[DFT-r2SCAN] Mg₂Zn₂STeSe₂ in Pmm2, no. 25: calculated band gap = 1.86 eV
[PBE0] AgCd₂GaSe₄ (silver cadmium gallium selenide) in I4̄2m, no. 121: calculated direct band gap = 2.034 eV [measured: AgCd2GaSe4 (Pmn21): band gap 1.7 eV (293 K, optical absorption edge)]
[DFT (LDA)] Mg₃GeC₂N₆ in C2/m, no. 12: effective mass of electrons = 0.66 m0
[DFT-PBEsol] BaFeCoP₂ (barium iron cobalt phosphide) in I4̄m2, no. 119: c33 = 137.8 GPa, c44 = 60.23 GPa, Hill-averaged Poisson ratio = 0.228, aggregate compressional wave velocity V_P = 5.620 km/s, transverse sound velocity v_t of the polycrystalline aggregate = 3.337 km/s, Debye temperature from elastic wave velocities = 427.3 K
[DFT-PBEsol] MgHfPtZn in F-43m, at 10 GPa: minimum optical phonon frequency ω_min at the Γ point (imaginary modes negative) = 116.4 cm⁻¹
[DFT-r2SCAN] Sr2Cr3As2O2 in I-4m2 (remark: without LO-TO splitting): maximum zone-center phonon frequency (no LO-TO splitting) = 468 cm⁻¹
[DFT (LDA)] Na₂AsPS₄ in P1, no. 1: mean atomic volume = 21.1 Å3/atom
[DFT-HSE06] MgGaTlSe₂Te₂ in C2, no. 5: cell length a = 8.401 Å, lattice constant b = 12.00 Å, c = 5.945 Å, density = 5.433 g/cm^3, average distance from each atom to its closest neighbor = 2.558 Å, conventional-cell β = 133.5 °
[WC] Zr-Nb-In compound Zr₂NbIn in P4/mmm, no. 123: electronic DOS in a window of about ±0.2 eV centered on the Fermi energy = 0.970 states/eV per atom, mean Fermi speed = 3.539 10⁵ m/s
[PET-MAD-S 1.6 (machine-learned potential)] Ti3ZrRu4 in Pmmm: E_form = -0.79 eV/atom
[DFT-HSE06] Sc-Ir-Co-Al compound ScIrCoAl in F4̄3m, no. 216: electronic DOS in a window of about ±0.2 eV centered on the Fermi energy = 0.045 states/eV per atom, isotropic shear modulus μ (Hill approximation) = 122.8 GPa, Hill Young's modulus E_H = 302.3 GPa, c11 = 338.2 GPa, c12 = 111.0 GPa, c44 = 129.4 GPa
[DFT-PBEsol] Ir-Rh-Sn compound IrRhSn₄ in P4/mmm, no. 123: E_form = -0.38 eV/atom
[DFT-HSE06] Ba2Sn3O8 in C2/m, -1.5% biaxial strain in the (001) plane: minimum optical phonon frequency ω_min at the Γ point (imaginary modes negative) = 94.94 cm⁻¹
[r2SCAN+D3(BJ)-ATM] InAl₃As₄ (indium aluminum arsenide) in Pmm2, no. 25: mean atomic volume = 23.9 Å3/atom
[LC-ωPBE] Ba4Ge3O10 in I4/mmm, +1.5% uniaxial strain along [110], other dimensions held: calculated band gap = 7.43 eV
[DFT-HSE06] chromium monocarbide (CrC) in Cmcm, no. 63: mean atomic volume = 7.8 Å3/atom
[PBEsol0+SOC] Pb₃SnS₄ (lead tin sulfide) in R3̄m, no. 166, at a pressure of 6 GPa: mean atomic volume = 22.9 Å3/atom
[DFT (LDA)] AsSeCl in C2/m, no. 12, at a pressure of 1 GPa (remark: without LO-TO splitting): maximum zone-center phonon frequency (no LO-TO splitting) = 288 cm⁻¹
[SCAN+rVV10] wurtzite manganese(II) oxide (remark: not the ground state): total magnetic moment per atom = 2.50 μ_B/atom
[DFT-PBEsol] AlBN₂ in P3m1, no. 156, shear strain of +4.5% between the [112̄0] and [11̄00] directions: calculated direct band gap = 4.805 eV
[HLE16] GeSi₂ in I4̄m2, no. 119: calculated band gap = 1.38 eV
[r2SCAN+D3(BJ)] MgZn₇O₈ (magnesium zinc oxide) in P3m1, no. 156, biaxially strained by +3% in the (0001) plane: calculated direct band gap = 1.555 eV
[DFT-r2SCAN] Cs₄SeS₅ in Cm, no. 8: directionally averaged hole effective mass (harmonic mean) = 3.474 m0
[evGW@r2SCAN] AlInP2 in Pmn21: calculated direct band gap = 2.566 eV [measured: Al0.5In0.5P (alloy, F-43m): smallest direct gap 2.69 eV (film, 5 K)]